DFT results

At the HSE12s level, orthorhombic MgNb3Ir2NiIn2 (Amm2) shows a calculated Eg of 0.00 eV.
At the SevenNet-0+D3(BJ) (machine-learned potential) level, tetragonal AuAlSiO4 (I-4) (remark: without LO-TO splitting) shows a highest-frequency Γ mode without LO–TO splitting of 954 cm^-1.
According to DFT-r2SCAN, trigonal CaSn2S3 (P-3m1) (pressurized to 4.5 GPa) has an E_onset (α = 10 μm⁻¹) of 1.951 eV, a spectral reflectance at 589 nm of 39.08 %, a n(589 nm) of 4.239, a k at 589 nm of 0.618, a n(193 nm) of 1.148 and a k at 193 nm of 2.211.
According to MACE-MPA-0 (machine-learned potential), Pb4HfZr3S12 (Pm) has a K0 of 30 GPa.
At the PBEsol+D3(BJ) level, monoclinic C2H8N2 (P2_1/c) shows an effective mass of electrons of 0.66 mₑ.
According to DFT-r2SCAN, tetragonal Al4MnCu (P4/mmm) (using the Ti4MnCu cell parameters) (remark: doubtful: the run may have ended in a false, metastable or unconverged electronic or spin state) has a DOS within ~0.2 eV of EF of 0.835 states/eV per atom and a maximum spin magnetic moment on a single atom of 0.000 μB.
According to DFT-PBEsol, rhombohedral Sc2TiInO6 (R3) has an E_form of -2.93 eV/atom.
At the DD-RSH-CAM level, monoclinic In2SnBr4 (C2/m) shows a calculated smallest direct gap of 2.877 eV.
At the HSE03 level, tetragonal Fe2AuPdNi4 (P4/mmm) shows a net magnetization of 1.31 μ_B/atom.
At the DFT-HSE06 level, tetragonal Pd10AlGaAs2 (I4/mmm) shows an E_form of -0.73 eV/atom.
According to DFT-r2SCAN, hexagonal SiSn (P6_3mc) has an elastic-constant Debye temperature TD of 337.2 K.
According to DFT-r2SCAN, kesterite-type Cu2HgSnS4 has a calculated Eg of 0.00 eV. In experiments on Cu2HgSnS4 (I-42m), the band gap is 0.9 eV (powder, diffuse reflectance).
According to MACE-MPA-0 (machine-learned potential), rhombohedral Co3Ni2 (R-3m) has a volume per atom of 10.9 A^3/atom.
At the DFT-r2SCAN level, SrAg2S2 (I41/amd) (+1.5% uniaxial strain along [100]) shows an effective mass of electrons of 0.28 mₑ.
According to DFT-PBEsol, BaCd2Pd (Cmcm) has a volume per atom of 25.1 A^3/atom.
At the DFT-PBEsol level, monoclinic Ba2Zn2In (C2/c) shows a K0 of 31 GPa.
At the DFT (LDA) level, rhombohedral Ta2V3W (R-3m) (biaxial ε∥ = -1%, (11-20) plane) shows a volume per atom of 14.7 A^3/atom.
According to N12-SX, NaAgMnTe2 (Cm) (at 1.5 GPa) has a calculated Eg of 1.56 eV.
According to WC, rhombohedral Mg2SnHg2S5 (R3m) (pressurized to 4 GPa) has a DOS within ~0.2 eV of EF of 0.134 states/eV per atom.
At the DFT-PBEsol level, HfSb (P63/mmc) shows a volume per atom of 23.6 A^3/atom.
At the PBEsol+D3(BJ) level, hexagonal B2Br3I3 (P-6) (pressurized to 3 GPa) shows a volume per atom of 26.4 A^3/atom.
According to DFT-r2SCAN, Cu4AgAl5 (P4/mmm) has a volume per atom of 13.7 A^3/atom.
At the HSE06+D3(BJ) level, VPt2S2Se4 (P3m1) (spins alternating (0001) planes) shows a calculated Eg of 0.00 eV.
According to LAK, tetragonal AgMnAuAsTe4 (I-4) has a net magnetization of 0.50 μ_B/atom.
According to DFT-PBEsol, tetragonal AgFe2SbTe4 (I-42m) (remark: not the ground state) has an E_form of 0.22 eV/atom.
At the DFT-r2SCAN level, PtPdNiGa (Pmmm) shows an E_form of -0.43 eV/atom.
According to SCAN, tetragonal WGeO4 (P4/mmm) has a DOS within ~0.2 eV of EF of 0.555 states/eV per atom.
According to HISS, monoclinic C6H4BCl3N2Se (C2/m) (pressurized to 1.5 GPa) (remark: doubtful) has a harmonic average of the effective mass of holes over crystal directions of 1.772 mₑ.
According to r²SCAN+D3(BJ), BeCu3Te4 (P-43m) has an E_form of -0.11 eV/atom.
According to SG4, rhombohedral NiCu4Al2 (R-3m) (+2.4% strain applied along the [11-20] axis) has a DOS within ~0.2 eV of EF of 0.374 states/eV per atom.
According to DFT-r2SCAN, orthorhombic PbCdSn2S4 (Imma) (using the PbCdSn2Se4 cell parameters) (remark: doubtful: the gap is so narrow that the bands may be crossed or inverted) has a calculated Eg of 0.08 eV.
At the DFT-HSE06 level, monoclinic Mn5Fe (Cm) shows a calculated Eg of 0.00 eV.